Computed values

compound, space group, system, functional, remark, result, measured
Lu2O2Cl5, Cmmm, -, r2SCAN+SOC, -, density of states within about 0.2 eV of the Fermi level 1.478 states/eV per atom, -
ReLiO4, I4_1cd, -, DFT (PBEsol), -, static permittivity 5, -
ReWZr2S8, Pmm2, shear strain of +1.5% between the [100] and [001] directions, HSE06 hybrid DFT, -, density of states within about 0.4 eV of the Fermi level 0.197 states/eV per atom, -
Ni2GeSi, P21/m, +1% biaxial strain in the (001) plane, DFT (PBEsol), -, "density of states within about 0.2 eV of the Fermi level 0.261 states/eV per atom; energy relative to the unstrained cell 2.120 meV/atom; mean in-plane stress, positive in tension 2.732 GPa", -
Ta, Pm-3n, -, HSE06 hybrid DFT, -, density of states within about 0.2 eV of the Fermi level 0.332 states/eV per atom, -
NiLi3H6, C2/m, -, vdW-DF2, -, density of states within about 0.2 eV of the Fermi level 0.179 states/eV per atom, -
SnCo2Sc, P4/mmm, "P4/mmm ordering, 33% unlike pairs", DFT (PBEsol), "doubtful: the k-mesh, or the interpolation on it, may be too coarse", net moment 0.2 μB/atom, SnCo2Sc (Fm-3m): saturation moment per atom = 0.255 μB (at 4.2 or 5 K)
CH7N7O4, Pc, -, HSE06+D3(BJ), -, volume 9 Å³/atom, "volume = 9.59 Å³/atom (293 K, diffraction)"
GaScHf4N2, P-6m2, uniaxially strained by +1% along [1-100], r2SCAN meta-GGA, -, mean transverse strain -0.235 %, -
Al2Co3Si, P4/mmm, without spin polarization, DFT (PBEsol), -, lattice constant a 2.751 Å; lattice constant c 8.699 Å; density 6.531 g/cm³; mean distance to the nearest neighbour 2.390 Å, -
alpha-PbO2, Pbcn, "+1.6% uniaxial strain along [001], other dimensions held", PET-OMAD-S (machine-learned potential), -, "energy relative to the unstrained cell 1.855 meV/atom; uniaxial stress, positive in tension 2.654 GPa", -
C12H36Br2P4Tc, I-42m, at a pressure of 2 GPa, rev-vdW-DF2, -, density of states within about 0.4 eV of the Fermi level 0.061 states/eV per atom; spin polarisation near the Fermi level -66.56 %; largest spin moment on one atom 0.772 μB, -
PbGe2Se3, P21/m, on the lattice of PbSn2Se3, DFT (PBEsol), -, mean distance to the nearest neighbour 2.716 Å; mean distance from the Ge site to its 6 nearest neighbours 2.943 Å, -
HgKF3, Pm-3m, -, vdW-DF3-opt2, -, Poisson's ratio (Hill average) 0.400; longitudinal speed of sound in a polycrystal 3.732 km/s; transverse speed of sound in a polycrystal 1.525 km/s; elastic Debye temperature 193.5 K, -
LaMg2SbO6, R3, -, LAK, -, energy of formation -2.8 eV/atom, -
C6H10N2O4, Ibam, -, rVV10, -, hole mass (harmonic mean over directions) 3.829 m_e, -
Ca6Al2O, Fm-3m, on the lattice of Ca6In2O, vdW-DF3-opt1, -, density of states within about 0.2 eV of the Fermi level 1.095 states/eV per atom, -
BiCrCl6, C2, spins up-up-down, SOGGA, -, net moment 0.1 μB/atom, -
VNbTi2O8, P2/m, biaxially strained by +1% in the (001) plane, HSE06 hybrid DFT, -, calculated band gap 1.8 eV, -
Y2Si2O7, Fd-3m, -, BLYP, -, volume 11 Å³/atom, "Y2Si2O7 (C2/m): volume = 12.92 Å³/atom (280 K, diffraction)"
GaInLi2Se4, I-42m, -, SOGGA, -, energy of formation -0.7 eV/atom, -
AlAg4, R-3m, -, BEEF-vdW, -, energy of formation 0.0 eV/atom, -
Ag3ZnCd6Sr, Amm2, at a pressure of 4 GPa, HSEsol+SOC, -, calculated band gap 0.0 eV, -
CoNa2Se2, Ibam, moments aligned in the same direction, DFT-LDA, -, net moment 0.2 μB/atom, -
CoCu2I4, Fmm2, biaxially strained by +0.75% in the (001) plane, r2SCAN meta-GGA, -, net moment 0.0 μB/atom, -
Sr10N4SeS3, P1, biaxially strained by -2% in the (010) plane, HSE03, -, "calculated smallest direct gap 1.595 eV; hole mass (harmonic mean over directions) 1.781 m_e; energy relative to the unstrained cell 6.996 meV/atom; mean in-plane stress, positive in tension -2.259 GPa", -
Sc2GeTe, I-42d, -, HSE06 hybrid DFT, -, calculated band gap 1.0 eV, -
Au3Mo4O12, Im-3, -, SOGGA, -, density of states within about 0.4 eV of the Fermi level 0.301 states/eV per atom, -
AgW2Te4, P3m1, keeping the Nb2AgTe4 lattice, HSE06 hybrid DFT, -, density of states within about 0.2 eV of the Fermi level 0.402 states/eV per atom, -
Zn3HgCd3S7, R3m, -, DFT-LDA, -, mean electron mass 0.12 m_e, -
Pb2MgSn2Se5, R-3m, on the lattice of Pb2MgSn2S5, r2SCAN meta-GGA, -, density of states within about 0.2 eV of the Fermi level 0.033 states/eV per atom, -
C2HgN2Te2, C2/m, -, rev-vdW-DF2, -, lowest optical phonon at the zone centre (negative if imaginary) -35.01 cm⁻¹, -